First-principles data

Task: estimate the MACE-MPA-0 (machine-learned potential) result for the (10-10) face of wurtzite ZnO (P6_3mc, #186) (thickness t = 5.7 Å).
Answer: surface energy per unit area 0.8 J/m^2

Q: What does SevenNet-l3i5 (machine-learned potential) give for Si_Ge in cristobalite-type GeO2 (P4_12_12, #92) (site fraction 1/8)?
A: The energy of substitution is -3.4 eV.

Task: estimate the PW91 result for the (001) face of MgCuAl2 (Cmcm, #63) (thickness t = 14.2 Å) (remark: doubtful: it includes the strain energy of another functional's geometry).
Answer: surface energy per unit area 1.4 J/m^2

Task: estimate the vdW-DF-C09 result for hexagonal close-packed La.
Answer: electronic density of states near the Fermi level (within about 0.4 eV) 1.821 states/eV per atom

Task: estimate the DFT (PBE) result for the (11-20) face of TlBiSeTe (R3m, #160) (thickness t = 8.7 Å).
Answer: E_vac − E_CBM 3.7 eV

Task: estimate the DFT (PBE) result for the (110) face of Heusler Ni2MnSn (thickness t = 4.3 Å).
Answer: electronic density of states near the Fermi level (within about 0.2 eV) 0.804 states/eV per atom, spin polarisation near the Fermi level -16.74 % and maximum site-projected spin moment 3.678 μ_B

Q: What does optB88-vdW give for TiW4Ru5 (P4/mmm)?
A: The electronic density of states near the Fermi level (within about 0.4 eV) is 0.881 states/eV per atom.

Task: estimate the HSE06@PBE result for a sheet of AuBr (P4_2/ncm, #138) (3 ML).
Answer: calculated Eg (direct) 2.483 eV

Task: estimate the r2SCAN meta-GGA result for monoclinic KO3Cl.
Answer: average volume per atom 17 Å³/atom
In experiments on it, the volume is 17.05 Å³/atom (diffraction).

Q: What does PET-OMat-S (machine-learned potential) give for B8As4Bi3Sb (I-4m2, #119)?
A: The polycrystalline shear wave velocity is 3.411 km/s and the Debye temperature derived from elastic moduli is 435.2 K.

Q: What does r2SCAN+D3(BJ) give for As substituting for Te (site 2 of 2) in Mo2SSe2Te (P3m1) (1 in 6)?
A: The cell length a is 3.321 angstrom, the unit-cell edge length c is 25.97 angstrom, the average distance from the dopant site to its 3 nearest neighbors is 2.560 angstrom and the relative variation of the volume per atom is -1.104 %.

Task: estimate the revPBE+D3(BJ) result for the (11-20) surface of In3GaN3As (P3m1) (3.6 Å film) (remark: doubtful: it includes the strain energy of another functional's geometry).
Answer: surface energy per unit area 0.8 J/m^2

Task: estimate the DFT (PBEsol) result for Mo3Al8 (C2/m, #12).
Answer: electronic density of states near the Fermi level (within about 0.4 eV) 0.199 states/eV per atom

Q: What does DFT (PBEsol) give for GaAlAs2 (Cm)?
A: The average volume per atom is 23 Å³/atom.

Q: What does DFT (PBEsol) give for the (11-20) face of B2NP (R3m, #160) (thickness t = 5.8 Å)?
A: The average nearest-neighbor distance ⟨dNN⟩ is 1.573 angstrom, the film thickness (nucleus to nucleus) is 5.462 angstrom and the minimum distance between any two atoms is 1.433 angstrom.

Task: estimate the DFT (PBEsol) result for neutral V_Si (site 1 of 3) in GeSi5 (I-4m2, #119) (periodic cell with 30 atoms).
Answer: average nearest-neighbor outward relaxation at the defect site -0.283 angstrom and largest atomic shift in the host crystal 0.289 angstrom

Q: What does DFT (PBEsol) give for RbCdBr3 (Pm-3m, #221)?
A: The highest phonon frequency at q = 0 for the cell used in the calculation is 185.2 cm-1.

Task: estimate the DFT-LDA result for the (110) face of GeSe2 (I-42d, #122) (thickness t = 12.8 Å) (remark: doubtful: it includes the strain energy of another functional's geometry).
Answer: surface energy per unit area 0.6 J/m^2

Task: estimate the DFT (PBE) result for the (100) face of SnGeO4 (P-42_1m, #113) (thickness t = 7.0 Å).
Answer: IP 8.0 eV

Q: What does rev-vdW-DF2 give for GeSb2Se4 (R3m, #160)?
A: The average volume per atom is 26 Å³/atom.

Q: What does HSE06@PBE give for a sheet of SnPtS2Se2 (P2/m) (3 layers)?
A: The calculated Eg (direct) is 1.847 eV.

Q: What does r2SCAN+D3(BJ) give for the (101) face of β-BaZn2As2 (thickness t = 7.8 Å) (remark: doubtful: it includes the strain energy of another functional's geometry)?
A: The surface energy per unit area is 0.8 J/m^2.

Q: What does PET-OMat-S+D3(BJ) (machine-learned potential) give for the (110) surface of zinc-blende ZnS (F-43m) (13.3 Å film)?
A: The surface energy per unit area is 0.7 J/m^2.

Q: What does WC give for Zr2Rh (I4/mcm, #140) (remark: doubtful: it includes the strain energy of another functional's geometry)?
A: The formation energy is -0.6 eV/atom.

Q: What does PBE0 give for neutral V_O (site 2 of 3) in TiSi3O8 (Cmmm, #65) (periodic cell with 24 atoms)?
A: The calculated gap between the highest occupied and lowest unoccupied levels is 2.786 eV.

Q: What does DFT (PBEsol) give for In2GaAsP2 (Cc, #9)?
A: The density ρ is 4.966 g/cm^3, the average nearest-neighbor distance ⟨dNN⟩ is 2.434 angstrom, the cell length a is 12.29 angstrom, the unit-cell parameter b is 7.082 angstrom, the unit-cell edge length c is 6.706 angstrom and the cell angle beta (conventional cell) is 90.11 degrees.

Q: What does HSE06@PBE give for neutral V_O (site 5 of 6) in SnSiGeO6 (P1, #1) (periodic cell with 27 atoms)?
A: The calculated largest gap near EF is 4.376 eV and the calculated gap between the highest occupied and lowest unoccupied levels is 4.376 eV.

Q: What does WC give for the (001) surface of rutile SnO2 (P42/mnm) (8.0 Å film)?
A: The IP is 6.4 eV.
Experimentally, SnO2 (rutile, P42/mnm) has an ionisation energy of 8.5 eV.

Q: What does DFT-LDA give for a sheet of SnGeSe2 (Pmc21) (3 layers) (remark: doubtful)?
A: The IP is 5.2 eV.

Task: estimate the DFT (PBE) result for Hf3CN2 (I4/mmm, #139) (remark: without LO-TO splitting).
Answer: highest-frequency Γ mode without LO–TO splitting 568 cm-1

Q: What does PET-OMAD-S (machine-learned potential) give for CrB-type NiB?
A: The average volume per atom is 8 Å³/atom.
Experiment gives it a volume of 8.02 Å³/atom (diffraction).

Q: What does DFT (PBEsol) give for Al substituting for Si (next to 2 Si, 3 Ti and 4 Zr) in ZrTiSi2 (P21/m) (6.25% Al)?
A: The electronic density of states near the Fermi level (within about 0.4 eV) is 0.383 states/eV per atom.